We ran DFT (PBE) on a 2D sheet of ordered W0.5Mo0.5S2 (+0.5% in-plane biaxial strain) and found that its strain-induced change in total energy is 0.551 meV/atom and its mean in-plane stress (σxx + σyy)/2 (negative in compression) is 0.810 N/m.

We ran DFT (PBEsol) on cubic CuNi [No. 221] and found that its density is 9.388 g/cm3, its average nearest-neighbor distance is 2.413 Å, its a-axis length is 2.786 Å and its closest interatomic contact involving nickel is 2.413 Å.

When monoclinic C8HfSi7 [No. 6] is calculated with DFT (PBE), the calculated Eg is 1.52 eV.

We ran revPBE on monoclinic ordered Sn0.5Ge0.5Te [No. 8] and found that its mean atomic volume is 32.7 Å³/atom.

We ran DFT (PBEsol) on hexagonal Na3Sb [No. 194] and found that its elastic stiffness c33 is 48.17 GPa, its elastic stiffness c44 is 8.59 GPa, its νH is 0.243, its longitudinal acoustic velocity (polycrystalline average) is 3.700 km/s, its isotropic aggregate VS is 2.157 km/s and its Debye temperature from elastic constants is 231.9 K.

When elpasolite Cs2NaYF6 [Fm-3m] is calculated with DFT (PBE), the a-axis length is 9.189 Å, the density is 4.209 g/cm3 and the average nearest-neighbor distance is 2.425 Å. In the lab, it shows a = 9.057 Å (powder X-ray diffraction).

When HP3-S2Si is calculated with GLLB-SC, the calculated Eg is 5.10 eV.

We ran DFT (LDA) on AlGaAs2 [P3m1] and found that its average electron effective mass is 0.07 mₑ.

We ran DFT (PBEsol) on monoclinic NiRuSi2 [No. 4] (under uniaxial strain of +0.8% in the [001] direction) and found that its a-axis length is 4.550 Å, its b is 4.589 Å, its c lattice constant is 4.596 Å, its density is 7.473 g/cm3, its average nearest-neighbor distance is 2.373 Å and its shortest Si–neighbor distance in the first coordination shell is 2.363 Å.

When Ge3Si5 [Amm2] (-2.4% uniaxial strain along [010], other dimensions held) is calculated with DFT (r2SCAN) (remark: without LO-TO splitting), the ω_max(Γ) is 495 cm^-1.

When rhombohedral KLuS2 [No. 166] is calculated with LDA (VWN)+SOC, the average electron effective mass is 0.49 mₑ.

When tetragonal AsGa3Sb2 [No. 119] is calculated with DFT (PBEsol), the mean atomic volume is 26.5 Å³/atom.

We ran DFT (r2SCAN) on hexagonal diamond Si (under uniaxial strain of +2.4% in the [0001] direction) and found that its mean transverse strain ε_trans is -0.314 %.

When rhombohedral Br2LaZr [No. 160] (ε_biax = -0.5% in the (0001) plane) is calculated with PBE+D3(BJ) (remark: doubtful: the average over energy may be far from the value at the Fermi level itself, and can even change the other way), the density of states N(E) averaged over approximately EF ± 0.2 eV is 1.112 states/eV per atom.

We ran DFT (PBE) on ZrTiVN3 [P3m1] and found that its density of states N(E) averaged over approximately EF ± 0.2 eV is 0.524 states/eV per atom.

We ran DFT (LDA) on Ge3Si [P-6m2] (+1.5% uniaxial strain along [0001]) and found that its wavenumber of the lowest-lying optical phonon at the Brillouin zone centre (negative if imaginary) is 52.14 cm^-1.

We ran PET-OMat-S (machine-learned potential) on tetragonal Bi4Ca2MnTi [No. 115] and found that its mean atomic volume is 27.9 Å³/atom.

When orthorhombic AlHf2Zr [No. 25] (ε_biax = -0.8% in the (010) plane) is calculated with DFT (PBEsol), the density of states N(E) averaged over approximately EF ± 0.2 eV is 0.879 states/eV per atom, the avg. Fermi velocity vF is 2.626 10⁵ m/s, the strain-induced change in total energy is 1.611 meV/atom and the average in-plane normal stress (+ tensile, − compressive) is -1.434 GPa.

When rhombohedral Ba2BrN [No. 166] is calculated with HSE06@PBE, the calculated Eg is 2.02 eV.

We ran DFT (PBE) on GaAl5P5As [Cm] and found that its mean atomic volume is 21.3 Å³/atom.

We ran rigid-ion Morse (force field) on MgZn3O4 [I-42m] (-3% biaxial strain in the (100) plane) (remark: without LO-TO splitting) and found that its ω_max(Γ) is 628 cm^-1.

When paraelectric LiNbO3 (pressurized to 4 GPa) is calculated with DFT (PBEsol), the ΔV/V0 is -2.427 %.

We ran r2SCAN+SOC on rhombohedral As3Ga4In3Sb4 [No. 160] (remark: doubtful: it includes the strain energy of another functional's geometry) and found that its formation energy from the elements is -0.27 eV per atom.

When tetragonal BaCo2LaO6 [No. 123] (spin polarisation off) is calculated with DFT (PBEsol), the density of states N(E) averaged over approximately EF ± 0.2 eV is 1.061 states/eV per atom.

When monoclinic NbO8ScTaY [No. 3] (under uniaxial strain of -3.6% in the [001] direction) is calculated with PET-OMat-S (machine-learned potential), the mean atomic volume is 12.4 Å³/atom.

When monoclinic GaO3Sc [No. 8] (keeping the ScAlO3 lattice) is calculated with DFT (r2SCAN), the calculated minimum direct energy gap is 3.757 eV.

When a 2D sheet of MoTe2 is calculated with DFT (r2SCAN), the CBM depth below vacuum is 3.88 eV.

When TaSbO5 [I4mm] is calculated with revTPSS, the average electron effective mass is 0.95 mₑ.

We ran PET-OMat-S (machine-learned potential) on rhombohedral Al2InN7Sc4 [No. 160] and found that its K0 is 198 GPa.

When tetragonal ordered Hg0.2Zn0.8Te [No. 82] is calculated with Stillinger-Weber (force field) (remark: without LO-TO splitting), the ω_max(Γ) is 274 cm^-1.

When cubic Br6K2Sn (ε_biax = -0.75% in the (001) plane) is calculated with DFT (PBEsol), the density is 3.887 g/cm3, the average nearest-neighbor distance is 2.849 Å, the shortest Sn–neighbor distance in the first coordination shell is 2.607 Å, the maximum first-shell Sn–neighbour separation r_max is 2.615 Å and the εzz (z normal to the (001) plane) is 0.823 %. In experiments on unstrained Br6K2Sn (phase not stated), the density is 3.78 g/cm³.

When orthorhombic Al3Cd5 [No. 38] (ε_biax = -1% in the (001) plane) is calculated with DFT (LDA), the calculated Eg is 0.00 eV.